tetragonal perovskite SrHfO3
functional: r²SCAN
net magnetization: 0.0 μB per atom

chalcopyrite ZnGeP2
functional: r²SCAN
formation energy: -0.3 eV/atom
lab value: formation enthalpy -96.7 kJ/mol

CaZnOS (No. 186), gap: HSE06, wavelength: 589, thickness: 500
functional: an independent-particle absorption spectrum (r2SCAN, shifted to HSE06's gap)
calculated optical absorption edge minus bandgap: 0.03 eV
n at 589 nm: 2.15
birefringence at 589 nm: 0.113

ilmenite-type CuVO3 (No. 148)
functional: the RPA on formation and cohesion (on r2SCAN's orbitals)
RPA formation energy: -1.81 eV/atom

AgGa(SeO4)2 (No. 12)
functional: the Bethe-Salpeter equation (on r2SCAN's bands)
lowest singlet exciton binding energy from the Bethe–Salpeter equation: 0.512 eV
energy spacing from the lowest singlet exciton (S1) to the first nondark one: 501 meV

cubic Laves phase LaAl2 (No. 227)
functional: r²SCAN
V/N: 22 Å^3/atom

MgCrAs (No. 38)
functional: r2SCAN+DMFT at 600 K with a fixed double counting
smaller of the magnetic-ion shares of the valence and conduction band edge states in DMFT, taken as 0 when no gap exists or a wide band sets it: 0.00 %

Mg3Cr2S6 (P-31c)
functional: r²SCAN
V/N: 18 Å^3/atom

θ-Ni2Si (No. 194)
functional: r²SCAN
compression modulus: 228 GPa
lab value: Ni2Si (Pbnm, Pnma): bulk modulus 147 GPa (third-order Birch-Murnaghan fit to 75 GPa, X-ray diffraction)

Li4FeSbO6 (C2), (10-1) surface
functional: r2SCAN+U
surface formation energy: 0.9 J/m2

Ba4FeNbO8 (No. 65), double counting: following, bands: pbesol, kelvin: 600
functional: PBEsol+DMFT at 600 K
proportion of states on the magnetic ions at that gap's poorer edge: 1 %

ordered Hf0.25Ti0.75 (No. 191)
functional: r²SCAN
formation energy: 0.0 eV/atom

Mg2Al2Se4S (No. 164)
functional: r²SCAN
V/N: 23 Å^3/atom

La2PtGe3 (No. 191)
functional: r²SCAN
V/N: 23 Å^3/atom

tetragonal double perovskite Ba2YTaO6
functional: r2SCANh
calculated VBM–CBM gap: 4.9 eV
lab value: Ba2YTaO6 (Fm-3m): band gap 4.6 eV (powder, diffuse reflectance)

Ti3CSb (Imma)
functional: r²SCAN
density: 6.08 g/cm^3
energy relative to competing phases: 77 meV atom⁻¹
cohesive energy (E_coh): 5.54 eV/atom
density of states at the Fermi energy: 0.58 per eV per atom